With r2SCAN, we obtain for Ca1 N2 Sr3 Tl2 in Amm2 a width of the hyperbolic range of photon energy of 1.13 eV, a chroma C* of 9, a lightness L* of 66, a redness a* of 9, a yellowness b* of -2 and a least plasma energy over polarisations of 0.69 eV.
Calculations on BaCaSi2O6 in P4/mmm with r2SCAN yield an energy of formation of -2.89 eV/atom.
With r2SCAN+rVV10, we obtain for Al1 N2 Sc1 in R3m a theoretical band gap of 3.41 eV.
Calculations on PaHfTc2 in Fm-3m with PBEsol, Reuss's bound at 300 K yield a Reuss bulk modulus at 300 K by PBEsol of 180 GPa.
With r2SCAN, from the optical spectrum, we obtain for N3 Sc2 Ti1 in P-3m1 a plasma energy of the free electrons of 4.39 eV.
With r2SCAN+D4, we obtain for I1 P1 Zr1 in Pmmn a theoretical band gap of 0.28 eV.
Calculations on LiP3S2 in P-3m1 with time-dependent LDA yield a main peak of electron energy loss by TDDFT of 20.7 eV.
With r2SCAN+rVV10, we obtain for LiLaCdSb2 in Cmc21 a volume of 27.3 Å³/atom.
With HSE06, we obtain for B12 H3 I9 K2 in R3 a theoretical band gap of 3.79 eV.
With an independent-particle absorption spectrum (r2SCAN+rVV10, shifted to HSE06's gap), we obtain for hexagonal InGaO3 in P63/mmc a birefringence at 589 nm of 0.016, a refractive index at 589 nm of 1.98 and a theoretical height of the onset of absorption above the band gap of 0.26 eV.
Calculations on Ra2PdH4 in Cmc21 with r2SCAN yield a theoretical band gap of 1.27 eV.
Calculations on Cd1 F6 Pt1 in R-3 with r2SCAN yield a density of 6.34 g/cm³, an energy above competing phases of -87 meV/atom and a cohesive energy of 3.43 eV/atom. As measured, it has a density of 6.28 g/cm³ (LiSbF6 type, powder).
Calculations on F1 Pb3 S3 Tl1 in R3m with r2SCAN+rVV10 yield a density of 7.86 g/cm³, an energy above competing phases of 25 meV/atom and a cohesive energy of 3.68 eV/atom.
With r2SCAN+rVV10, we obtain for PbI2 (lead(II) iodide) in Pnma a volume of 40.4 Å³/atom. Experiment gives PbI2 (R-3m) a volume of 41.84 Å³/atom (diffraction).
With vdW-DF-cx, we obtain for Li1 Nb1 O6 Te1 in P312 a density of 4.81 g/cm³ and an energy above competing phases of 59 meV/atom.
With PBE, we obtain for As1 Cd1 Cs1 in P213 an energy of formation of -0.37 eV/atom.